DFT results

Formula, Space group, Case, experimental value, Method, Remark, Result
Nb2Co3Al, P63/mmc, "(10-10) surface, 4.2 Å film", -, DFT (r2SCAN), -, mean NN distance 2.418 Å; extent of the slab's atomic coordinates along the surface normal 2.924 Å; shortest interatomic distance 2.327 Å
Ti6Ir7Al16, Fm-3m, "Hg substituting for Al (13-fold site), 1 in 16", -, DFT (r2SCAN), -, unit-cell parameter a 12.15 Å; avg. dopant–NN distance (13 neighbors) 2.911 Å; atomic volume change ΔΩ/Ω0 1.651 %
CdCl2-type CoCl2, R-3m, "sheet, 2 layers", "CoCl2 (R-3m): band gap = 3.9 eV (film, 1 layer, scanning tunnelling spectroscopy at low temperature)", hybrid DFT (HSE06), -, calculated VBM–CBM gap 4.11 eV
K4SnO4, "P-1, triclinic", "Ca_K (site 4 of 4), 1 in every 16 substituted", -, hybrid DFT (HSE06), -, calculated max. energy gap near EF 3.658 eV; calculated ε(lowest unoccupied) − ε(highest occupied) 0.000 eV
Mg4IrPtIn2, P-6m2, -, -, DFT (r2SCAN), -, unit-cell parameter a 4.629 Å; unit-cell edge length c 8.359 Å; density 7.644 g/cm^3; mean NN distance 2.706 Å; shortest interatomic distance 2.673 Å
ScCoBN, "P4/nmm, tetragonal", "(100) face, 4.9 Å thin film", -, hybrid DFT (HSE06), -, D(E) averaged from about 0.2 eV below to about 0.2 eV above EF 0.317 states/eV per atom
Pd4TeSe3I8, "Cm, monoclinic", -, -, r2SCAN+D3(BJ), -, heat of formation -0.38 eV/atom
Fe2CoPt, "I-4m2, tetragonal", -, -, DFT-PBEsol, -, unit-cell parameter a 3.617 Å; unit-cell edge length c 7.446 Å; density 12.47 g/cm^3; mean NN distance 2.558 Å; shortest interatomic distance 2.558 Å
LaNiRhSn2, P4/nmm, "(100) surface, 6.6 Å film", -, DFT-PBEsol, -, D(E) averaged from about 0.2 eV below to about 0.2 eV above EF 0.930 states/eV per atom
Ba2Si3O8, P21/c, "(100) surface, 12.4 Å film", -, DFT (r2SCAN), -, surface energy σ 0.69 J m⁻²
Cu2Si, P-62m, -, -, DFT (LDA), -, D(E) averaged from about 0.4 eV below to about 0.4 eV above EF 0.265 states/eV per atom
TiHfTaSe6, "P3m1, trigonal", "neutral H_i, supercell size: 36 atoms, reference: pure elements", -, DFT (r2SCAN), doubtful: it includes the strain energy of another functional's geometry, formation energy E_f 0.78 eV
HgFeC4N4S4, "I-4, tetragonal", -, -, PBEsol+DMFT, -, max. long-lived d moment (PM state) 3.644 μB; highest instantaneous on-site magnetic moment of the d electrons 3.707 μB
ZrTiSi, I4/mmm, "(001) surface, 7.3 Å film", -, DFT (r2SCAN), -, surface energy σ 1.81 J m⁻²
InGa2P2Sb, Imm2, "Ge substituting for P (next to 4 Ga), 1 in 10", -, DFT-PBEsol, -, substitutional energy 0.70 eV
Cu8Al3, "C2/m, monoclinic", "Pb_Al (next to 1 Al and 11 Cu), with 16.7% lead", -, vdW-DF3-opt1, -, D(E) averaged from about 0.4 eV below to about 0.4 eV above EF 0.273 states/eV per atom